HfMoN2 (C2/m) by PET-OMAD-S (machine-learned potential) -> cell volume per atom 10.8 Å³/atom
Co₂Mn (#164), P = 7.5 GPa by PW91 -> cell volume per atom 10.2 Å³/atom
In₂CS (#160) by DFT (PBEsol) -> cell volume per atom 20.6 Å³/atom
CaBe2Ge2-type Ni₂NdAs₂ by DFT (PBE) -> cell volume per atom 16.8 Å³/atom; vs expt.: volume = 16.15 Å³/atom (diffraction)
Mo₃In (#225) by PET-MAD-S 1.6 (machine-learned potential) -> cell volume per atom 16.7 Å³/atom
layered NiLiO₂ (#166), -1.5% isotropic strain within the (0001) plane by PET-OMat-S (machine-learned potential) -> cell volume per atom 8.5 Å³/atom
ZrTa5C6 (P2/m) by DFT (PBEsol) -> cell volume per atom 11.2 Å³/atom
Ag4AsF (R-3m) by PBE+D3(BJ) -> cell volume per atom 17.2 Å³/atom
Zn₃CdMg₂O₆ (#156) by DFT (PBE) -> cell volume per atom 10.5 Å³/atom
ZrHfSi₂O₈ (#119), uniaxial [100] strain of +2.4% by DFT (PBEsol) -> cell volume per atom 11.0 Å³/atom
SnHfO₄ (#65) by SevenNet-0 (machine-learned potential) -> cell volume per atom 12.7 Å³/atom
Mg₃HgS₂Se₂ (#156) by MACE-MPA-0 (machine-learned potential) -> cell volume per atom 26.2 Å³/atom